First-principles data

Compound & Space group & System & Functional & V/N [Å³/atom] & experimental value \\
\hline
In3GaAlSb5 & P1, no. 1 & Cm-type order, 42% pairs of dissimilar atoms & GGA-PBE & 34 & - \\
Sr2SnTiO6 & P4/mmm, no. 123 & - & TPSS & 13 & - \\
FeNi2ZnAl2 & Pm, no. 6 & - & PET-OMat-S (machine-learned potential) & 12 & - \\
HfTaSe4 & C2/m, no. 12 & - & PBE+D3(BJ) & 22 & - \\
AgCuNiIn & F-43m, no. 216 & - & r²SCAN & 15 & - \\
HfSn3O8 & C222, no. 21 & (001) plane strained biaxially by -1.5% & SevenNet-0+D3(BJ) (machine-learned potential) & 14 & - \\
MoSiC2 & P3m1 & - & PET-OMat-S (machine-learned potential) & 12 & - \\
Ge5SiN8 & R-3m, no. 166 & (0001) plane strained biaxially by +3% & PET-OMat-S+D3(BJ) (machine-learned potential) & 10 & - \\
Hf2CoNiSi2 & R3m, no. 160 & - & PET-OMat-S (machine-learned potential) & 16 & - \\
willemite-II Si3N4 & - & (111) plane strained biaxially by -3% & BLYP & 10 & unstrained Si3N4 (P63/m): volume = 10.40 Å³/atom (295 K, diffraction) \\
WRuN2 & P3m1, no. 156 & - & GGA-PBEsol & 11 & - \\
BeGa & P-6m2, no. 187 & pressure: 8 GPa & PBE+D3(BJ) & 12 & - \\